Al2CO in R-3m, +3% biaxial strain in the (11-20) plane
functional: r2SCAN
remark: without LO-TO splitting
highest Γ-point phonon frequency: 740 cm-1

tetragonal MoTiN in P4/nmm, no. 129, on the lattice of HfMoN
functional: LDA
mean density of states in a window of roughly ±0.2 eV centred on E_F: 0.619 states/eV per atom

ZnNi5V4O16 in C2/m
functional: HSE06
maximum phonon frequency at Γ (simulation cell): 929.7 cm-1
maximum local spin moment: 1.736 Bohr magnetons
mixing energy relative to Zn₃V₂O₈ and Ni₃V₂O₈ in the Cmce structure: 0.633 meV atom⁻¹

HfNb2N in P4/nmm
functional: OFR2
formation energy from the elements: -0.95 eV atom⁻¹

tetragonal sodium tetrafluoroaurate in I4/mcm, no. 140
functional: MS0
formation energy from the elements: -1.75 eV atom⁻¹

orthorhombic AlGa₃P₃N in Pmm2, no. 25
functional: OFR2
remark: doubtful: the gap is so narrow that the bands may be crossed or inverted
calculated VBM–CBM gap: 0.07 eV

rhombohedral Zn₃Pb₂S₂Te₃ in R3m, no. 160
functional: HSE06
calculated VBM–CBM gap: 1.05 eV

cubic magnesium telluride in F-43m, no. 216, +1.6% uniaxial strain along [001]
functional: PET-OMat-S (machine-learned potential)
κ_l,avg (300 K): 14.89 W m⁻¹ K⁻¹
κ_lat ⊥ c at 300 K: 14.55 W m⁻¹ K⁻¹
lattice thermal conductivity κ_L along c at 300 K: 15.57 W m⁻¹ K⁻¹
κ_l,avg (300 K, no isotope scattering): 15.44 W m⁻¹ K⁻¹

tetragonal ZnTl₂SiTe₄ in I-42m, no. 121
functional: SevenNet-0 (machine-learned potential)
elastic tensor component C44: 3.25 GPa
Hill-averaged Poisson ratio: 0.395
polycrystalline longitudinal sound velocity: 2.166 km s⁻¹
polycrystalline transverse sound velocity: 0.903 km s⁻¹
Θ_D (elastic): 95.75 K

tetragonal Zr₂HfSiO₈ in I-42m, no. 121, at 20 GPa
functional: r2SCAN
ΔV/V_0: -7.096 %

SrCaGe2Se4 in P2/m, +1.2% biaxial strain in the (001) plane
functional: r2SCAN
strain energy: 1.982 meV atom⁻¹
average in-plane stress (σ_xx + σ_yy)/2 (tensile > 0): 1.011 GPa

orthorhombic IrTi in Cmmm, no. 65
functional: rMS-RPBEl
calculated VBM–CBM gap: 0.00 eV
lab value: IrTi (phase not stated): band gap 0 eV (a metal, no gap)

tetragonal Ag₂Pb₂SeTeF₂ in P4mm, no. 99
functional: PBEsol
remark: doubtful
mean electronic dielectric constant ε_∞: 11.38
long-wavelength index of refraction (isotropic average): 3.373

rhombohedral Si₅GeSn₄ in R3m, no. 160, at 2 GPa
functional: r2SCAN
lowest optical phonon frequency at Γ (imaginary shown as negative): 39.82 cm-1

rhombohedral ZrWC₂ in R-3m, no. 166
functional: vdW-DF3-opt1
volume per atom: 11.4 Å^3/atom

tetragonal LiRh₂Ti in P4/mmm, no. 123
functional: PET-MAD-S 1.6 (machine-learned potential)
Voigt–Reuss–Hill shear modulus: 65.14 GPa
aggregate Young's modulus Y (VRH): 168.5 GPa
elastic tensor component C11: 254.8 GPa
elastic tensor component C12: 125.1 GPa
elastic tensor component C13: 55.08 GPa
elastic tensor component C33: 252.7 GPa

rhombohedral NiPdF₆ in R-3, no. 148
functional: PBE0
calculated VBM–CBM gap: 4.38 eV

AgMnCdAlO4 in I-4
functional: LDA
volume per atom: 13.0 Å^3/atom

trigonal TiZrGeS₆ in P3m1, no. 156
functional: HSE06+D3(BJ)
calculated VBM–CBM gap: 0.75 eV

tetragonal AgRuMo₂ in P4mm, no. 99
functional: PBEsol
remark: without LO-TO splitting
highest Γ-point phonon frequency: 204 cm-1

SrZrSi2O7 in Cmcm
functional: HSE12
calculated direct gap E_g,dir: 7.026 eV

monoclinic TiZrS₄ in P2/m, no. 10
functional: rVV10
crystal density: 3.470 g/cm3
average nearest-neighbor distance: 2.485 angstrom
a-axis lattice constant: 5.767 angstrom
b lattice parameter: 3.579 angstrom
length of lattice vector c: 6.200 angstrom
cell angle beta (conventional cell): 90.12 °

cubic ZnSr₃O in Pm-3m, no. 221
functional: r2SCAN
remark: without LO-TO splitting
highest Γ-point phonon frequency: 233 cm-1

cubic MoNb in Fd-3m, no. 227, on the lattice of VMo
functional: HSE03
mean density of states in a window of roughly ±0.2 eV centred on E_F: 0.501 states/eV per atom
⟨v_F⟩: 9.827 10⁵ m/s

CsCl-type InPd, -1.6% uniaxial strain along [110]
functional: WC
mean density of states in a window of roughly ±0.2 eV centred on E_F: 0.361 states/eV per atom
⟨v_F⟩: 9.725 10⁵ m/s

trigonal Mg₅CaP₄ in P-3m1, no. 164, +0.8% biaxial strain in the (0001) plane
functional: PBEsol+D3
volume per atom: 20.2 Å^3/atom

cubic PdYBa₂O₆ in Fm-3m, no. 225
functional: MACE-MPA-0 (machine-learned potential)
incompressibility: 112 GPa

hexagonal SiGe in P-6m2, no. 187, at 6 GPa
functional: HSE06
calculated direct gap E_g,dir: 1.371 eV

CoCrN2 in P63mc, on the lattice of CoMoN2
functional: PBEsol
mean density of states in a window of roughly ±0.2 eV centred on E_F: 0.867 states/eV per atom
spin polarization around the Fermi energy: -38.76 %
maximum local spin moment: 0.885 Bohr magnetons

tetragonal PtBa₂H₄ in I4/mmm, no. 139
functional: B3PW91
calculated direct gap E_g,dir: 2.987 eV

monoclinic RbO₃Cl in P2₁/m, no. 11
functional: MACE-MPA-0 (machine-learned potential)
volume per atom: 21.5 Å^3/atom
lab value: RbO3Cl (R3m): volume 17.51 Å³/atom (diffraction)

hexagonal Mo₂BGe in P6₃/mmc, no. 194
functional: r2SCAN+SOC
volume per atom: 13.5 Å^3/atom